Computed values

r2SCAN+U gives CrF4 [I41, no. 80] a net moment of 0.40 μB/atom. hybrid DFT (HSE06) gives WTeS [P63mc, no. 186] a theoretical least direct gap of 1.94 eV. hybrid DFT (HSE06) gives CuAu2TaSe4 [P-42m] a theoretical band gap of 1.47 eV. the Bethe-Salpeter equation (on r2SCAN's bands) gives alpha-Al2O3 a binding energy of the lowest singlet exciton by the Bethe-Salpeter equation of 0.512 eV, a height of the first bright exciton above the lowest singlet of 0.000 meV, a separation of the lowest singlet from the first that isn't dark of 0.000 meV, a total oscillator strength of the first bright exciton of 2.20 per nm³ and a best-polarised oscillator strength of the first bright exciton of 6.6 per nm³. When it is measured, the exciton binding is 0.13 eV (from a model of the critical points, by vacuum ultraviolet spectroscopy). DFT (r2SCAN) gives La2Al2I [P63/mmc, no. 194] a volume of 29.8 Å³/atom. As measured, it has a volume of 29.14 Å³/atom (diffraction). DFT-PBE predicts that Cs2NiAs2 [Cmcm, no. 63] has a volume of 33.5 Å³/atom. DFT (LDA) gives YMgAl [R-3m, no. 166] a reflectance at 58.4 nm by TDDFT of 0.10 %, a reflectance at 30.4 nm by TDDFT of 0.58 %, a depth of absorption at 58.4 nm by TDDFT of 264.9 nm and a depth of absorption at 30.4 nm by TDDFT of 31.2 nm. DFT (r2SCAN) predicts that Ti5Sn2Si [I4/mcm, no. 140] has a volume of 17.4 Å³/atom. hybrid DFT (HSE06) predicts that NaYO2 [R3m] has a theoretical band gap of 5.58 eV. DFT-PBE gives PbGeTeS [Pc, no. 7] a volume of 28.1 Å³/atom. DFT (r2SCAN) gives CuNiCr4S8 [F-43m, no. 216] a volume of 16.9 Å³/atom. DFT (r2SCAN) predicts that orthorhombic MgGeN2 [Pna21] has an electronic permittivity by r2SCAN of 4.64. DFT (r2SCAN) predicts that La4Y7Mg7Cu2 [P4mm, no. 99] has a net moment of 0.04 μB/atom. DFT (r2SCAN) predicts that GdPdHg [P-62m, no. 189] has a density of 11.77 g/cm³, an energy above competing phases of -35 meV/atom, a cohesive energy of 3.59 eV/atom and a states at Fermi level of 0.63 per eV per atom. r2SCAN+U predicts that NaNi(SO4)F [C2/c] has a net moment of 0.00 μB/atom. DFT (r2SCAN) predicts that AgBr [P63/mmc, no. 194] has a density of 5.41 g/cm³, an energy above competing phases of 32 meV/atom and a cohesive energy of 2.52 eV/atom. As measured, AgBr (Fm-3m) has a density of 6.47 g/cm³ (single crystal, 293 K) and a cohesive energy of 496.8 kJ/mol (298 K). DFT (r2SCAN) predicts that K2LaNpO6 [I4/m, no. 87] has an energy of formation of -2.83 eV/atom. DFT (r2SCAN) gives LiCu2F4 [C2/m, no. 12] an energy of formation of -2.00 eV/atom. DFT (r2SCAN) gives Cs2MgH4 [I4/mmm, no. 139] a density of 3.57 g/cm³, an energy above competing phases of 6 meV/atom and a cohesive energy of 2.10 eV/atom. hybrid DFT (HSE06) gives Li2Ag4(CO3)3 [P1, no. 1] a theoretical least direct gap of 2.59 eV. DFT (r2SCAN) gives PuNiGa [P-62m, no. 189] a largest atomic moment of 4.67 μB, a magnetisation of 0.00 T, a size of the spin polarisation at Fermi level of 0.0 % and a lead of parallel spins over the best other order of -69 meV per magnetic atom. DFT (r2SCAN) gives Ti3Ni4Sb4 [I-42m, no. 121] an energy of formation of -0.63 eV/atom. DFT (r2SCAN) gives La3Ni2Pd2Zn4 [Immm, no. 71] an energy of formation of -0.53 eV/atom. r2SCAN with independent particles and HSE06's gap, at 589 nm gives ZnBe4O5 [P21] (gap: HSE06, wavelength: 589, thickness: 500) a refractive index at 589 nm of 1.75 and a birefringence at 589 nm of 0.016.